Calculated properties

| Compound | Symmetry | System | Functional | Result | expt. |
|---|---|---|---|---|---|
| O2PbSn | P4mm, tetragonal | -3% isotropic strain within the (001) plane | PBE+D3(BJ) | calculated direct band gap 1.769 eV | - |
| rock-salt ScS | Fm-3m | - | r2SCAN meta-GGA | average volume per atom 17.7 Å3/atom | volume 17.23 Å³/atom (diffraction) |